Computed values

Compound; Space group; System; experiment; Functional; Computed band gap [eV]
IrO2; Pa-3; -; IrO2 (rutile, P42/mnm): band gap 0 eV (metallic, no gap); mBEEF; 0.00
Mg4Mo3WN8; Imm2; -1% biaxial strain in the (001) plane; -; GW (G0W0 from r²SCAN); 1.21
P; R-3m; -1.2% uniaxial strain along [0001]; unstrained P (orthorhombic black phosphorus (A17), Cmce): band gap 0.35 eV; vdW-DF2; 2.60
CaMgO2; Pmmn; -; -; revTPSS; 4.31
WRu4NiAl2; R-3m; -1.2% biaxial strain in the (10-10) plane; -; HSEsol; 0.00
Mo6Al7; R-3m; -; -; M06-SX; 0.00
β-quartz SiO2; -; -1.2% uniaxial strain along [0001]; unstrained SiO2 (amorphous, fused silica): band gap 8.9 eV; M05-2X; 10.73
C4H8N10O8; P-1; +3% biaxial strain in the (001) plane, other dimensions held; -; DD-r²SCANH; 5.53
RuNiCoGa; F-43m; -; -; DFT-PBEsol; 0.00
NdSF; P4/nmm; -; optical gap 2.6 eV (tetragonal, PbFCl type, diffuse reflectance); DFT-HSE06; 2.08
NaLaTi2O6; P4/mmm; at 2.5 GPa; -; B3LYP; 3.75
HgZn4S3Se2; Imm2; -; -; DFT-HSE06; 1.84